According to an optimally tuned hybrid with spin-orbit coupling, AgZn2InTe4 (No. 82) has a calculated energy gap of 1.29 eV.

According to HSE06, Cu2Ta4O11 (No. 15) has a calculated energy gap of 2.59 eV.

According to HSE06, PbCl2 (No. 225) has a calculated energy gap of 4.36 eV. Experiment gives PbCl2 (Pnma) a band gap of 4.86 eV (probably a direct gap, at an unstated temperature, from optical spectra, on microcrystals embedded in NaCl).

At the r²SCAN level, NdTm3S6 (P21/m) (remark: 4f levels left out) shows a calculated energy gap of 0.95 eV.

At the r²SCAN level, KAu3In4 (No. 62) shows a calculated energy gap of 0.00 eV.

According to an optimally tuned hybrid with spin-orbit coupling, double perovskite Cs2BiCuCl6 (No. 225) has a calculated energy gap of 2.24 eV.

According to HSE06, Tl7CuS8O24F8 (No. 8) has a calculated energy gap of 4.97 eV.

At the an optimally tuned hybrid level, LiScSi2O6 (No. 15) shows a calculated energy gap of 8.97 eV.

At the r²SCAN level, Hf4Co2In5 (No. 55) shows a calculated energy gap of 0.00 eV.

At the HSE06 level, As2Se5 (No. 2) shows a calculated energy gap of 2.20 eV.

According to HSE06, OsAl3 (No. 136) has a calculated energy gap of 0.83 eV.

According to LDA, Ti3ON (No. 161) has a calculated energy gap of 0.00 eV.